DFT results

Compound, Space group, System, Theory, Remark, Result, expt.
InN3ScY, "I4mm, no. 107", -3% (100) biaxial strain, hybrid DFT (HSE06), -, theoretical min. direct gap 1.576 eV, -
ScTa2V, Pmm2, -, DFT (r2SCAN), doubtful: it includes the strain energy of another functional's geometry, ΔHf 0.27 eV/atom, -
Cl3HgK, "Pm-3m, no. 221", -, DFT (PBE), -, average DOS within approximately ±0.2 eV of the Fermi level 0.089 states/eV per atom, -
Al2As4BGa, "Cm, no. 8", at 3 GPa, DFT (PBE), -, theoretical VBM–CBM gap 0.00 eV, -
WMoS3Se, P3m1, -, PBE+D3(BJ), -, V/N 17.9 Å^3/atom, -
hexagonal tungsten bronze NaO9W3, "P6/mmm, no. 191", -, PET-OMat-S (machine-learned potential), -, V/N 14.5 Å^3/atom, -
MgTiO3, C2/m, +3% biaxial strain in the (001) plane, DFT (PBEsol), -, theoretical min. direct gap 2.952 eV, unstrained MgTiO3 (R-3): band gap = 3.7 eV (298 K)
FePS3, C2/m, -, DFT-LDA, -, largest atomic spin magnetic moment 3.309 μB, "ordered moment = 4.52 μB (monoclinic layered, single crystal, for Fe, 2 K, single-crystal neutron diffraction)"
ordered Sc0.25Ga0.25Al0.5N, "P3m1, no. 156", P3m1 atomic arrangement with 30% mixed pairs, MACE-MPA-0 (machine-learned potential), -, energy per atom referenced to the P3m1-ordered phase with 20% unlike pairs 10.20 meV atom⁻¹, -
CaMg2Sb2, "P-3m1, no. 164", "+2.4% biaxial strain in (10-10), no Poisson relaxation", r²SCAN+SOC, -, theoretical min. direct gap 1.790 eV, -
ordered MoS0.5Se1.5, "P3m1, no. 156", uniaxially strained by +3.6% along [0001], DFT (r2SCAN), -, electron effective mass m* 0.68 m0, -
fluorite-type NiSi2, -, -, optB88-vdW, -, min. optical phonon freq. at Γ (imag. as negative) 298.2 cm-1, -